{"compound": "trigonal Cs2GeF6", "space_group": "P-3m1", "method": "PET-MAD-S 1.6+D3(BJ) (machine-learned potential)", "average volume per atom [Å³/atom]": 17.6, "expt.": "Cs2GeF6 (Fm-3m): volume = 20.18 Å³/atom (diffraction)"}
{"compound": "rhombohedral RbO3Cl", "space_group": "R3m", "method": "SevenNet-0 (machine-learned potential)", "average volume per atom [Å³/atom]": 19.5, "expt.": "volume = 17.51 Å³/atom (diffraction)"}
{"compound": "trigonal AlRuNb4C2", "space_group": "P-3m1", "system": "B substitutional on C (B_C) (site 1 of 3), doped with 8.33% boron", "method": "GGA-PBE", "DOS within ~0.4 eV of E_F [states/eV per atom]": 0.504}
{"compound": "spinel Co3O4", "system": "neutral Co-site vacancy (V_Co) (6-fold site), simulation box of 28 atoms", "method": "AM05", "remark": "doubtful", "total magnetic moment per cell [μB]": 0.004, "maximum site-projected spin moment [μB]": 2.167}
{"compound": "wurtzite InN (11-20)", "system": "thickness t = 5.4 Å", "method": "GGA-PBEsol", "conduction band minimum below the vacuum level [eV]": 4.91, "expt.": "InN (P63mc): electron affinity = 5.8 eV (approximate value)"}
{"compound": "orthorhombic ZrO2 (100)", "space_group": "Pca2_1", "system": "thickness t = 10.5 Å", "method": "r2SCAN+rVV10", "remark": "doubtful: the cells may differ in a second way, such as a distortion that only some of them made, so their differences needn't come from the stated change", "surface energy [J m⁻²]": 1.70, "expt.": "ZrO2 (monoclinic, P21/c): mean surface energy = 1.9 J/m² (surface enthalpy, derived from experimental data)"}
{"compound": "orthorhombic CdPbSe2 (100)", "space_group": "Pmn2_1", "system": "thickness t = 8.1 Å", "method": "GGA-PBE", "conduction band minimum below the vacuum level [eV]": 3.95}
{"compound": "orthorhombic SnGeO4", "space_group": "Pmn2_1", "system": "neutral O-site vacancy (V_O) (next to 3 Ge), simulation box of 24 atoms", "method": "PBE0@PBE", "computed max. energy gap near E_F [eV]": 1.742, "computed highest occupied to lowest unoccupied eigenvalue gap [eV]": 1.742}
{"compound": "orthorhombic Zr2HfN3 (010)", "space_group": "Immm", "system": "thickness t = 4.5 Å", "method": "GGA-PBEsol", "E_vac − E_F [eV]": 2.70}
{"compound": "Ti6GaAl5", "space_group": "C2/m", "method": "GGA-PBEsol", "DOS within ~0.4 eV of E_F [states/eV per atom]": 0.852}
{"compound": "trigonal CrWP2", "space_group": "P3m1", "method": "GGA-PBEsol", "computed energy band gap [eV]": 0.00}
{"compound": "wurtzite GaAs (11-20)", "space_group": "P6_3mc", "system": "thickness t = 12.0 Å", "method": "r²SCAN", "surface energy [J m⁻²]": 0.63, "expt.": "GaAs (F-43m): surface energy = 0.76 J/m² ((110) face, fracture surface energy)"}
{"compound": "rutile VO2 (100)", "system": "thickness t = 4.5 Å", "method": "PET-OMat-S (machine-learned potential)", "surface energy [J m⁻²]": 1.00}
{"compound": "orthorhombic RbCsO2 (100)", "space_group": "Imm2", "system": "thickness t = 10.5 Å", "method": "r²SCAN", "surface energy [J m⁻²]": 0.42}
{"compound": "hexagonal TiC (10-10)", "space_group": "P6_3/mmc", "system": "thickness t = 6.2 Å", "method": "vdW-DF-cx", "E_vac − E_F [eV]": 3.45, "expt.": "TiC (Fm-3m): work function = 3.53 eV"}
{"compound": "MnP-type PdGe", "space_group": "Pnma", "method": "GGA-PBEsol", "DOS within ~0.4 eV of E_F [states/eV per atom]": 0.268}
{"compound": "orthorhombic Zn3Mg2O5", "space_group": "Imm2", "system": "neutral Zn-site vacancy (V_Zn) (site 1 of 2), simulation box of 30 atoms", "method": "GGA-PBEsol", "average displacement of first-nearest-neighbor atoms away from the defect site [Å]": 0.238, "largest host-atom relaxation distance [Å]": 0.243}
{"compound": "wurtzite CdO (10-10)", "system": "thickness t = 15.5 Å", "method": "HSE", "ionisation energy [eV]": 6.26}
{"compound": "cubic Zn3Ti3N", "space_group": "Fd-3m", "system": "O substitutional on N (O_N), 1-in-4 replacement", "method": "r²SCAN", "remark": "doubtful: it includes the strain energy of another functional's geometry", "energy of substitution [eV]": -1.65}
{"compound": "rhombohedral Sb2RuFeO6", "space_group": "R3", "method": "GGA-PBEsol", "DOS within ~0.4 eV of E_F [states/eV per atom]": 0.661, "spin polarization near E_F [%]": -1.10, "maximum site-projected spin moment [μB]": 3.570}
{"compound": "tetragonal GaIn2P3 (100)", "space_group": "I-4m2", "system": "thickness t = 6.1 Å", "method": "WC", "conduction band minimum below the vacuum level [eV]": 4.67}
{"compound": "CdI2-type FeI2", "method": "rev-vdW-DF2", "remark": "not the ground state", "formation energy [eV atom⁻¹]": -0.36, "expt.": "formation enthalpy = -113 kJ/mol (298 K)"}
{"compound": "trigonal SnSi2Ge3", "space_group": "P3m1", "system": "neutral antisite Si on the Ge sublattice (Si_Ge) (next to 1 Si and 3 Sn), 24-atom supercell, referenced to the pure elements", "method": "MACE-MPA-0 (machine-learned potential)", "energy of formation [eV]": 0.05}
{"compound": "β-Ge3N4", "space_group": "P63/m", "method": "PBE0@PBE", "computed max. energy gap near E_F [eV]": 3.883, "computed highest occupied to lowest unoccupied eigenvalue gap [eV]": 3.883}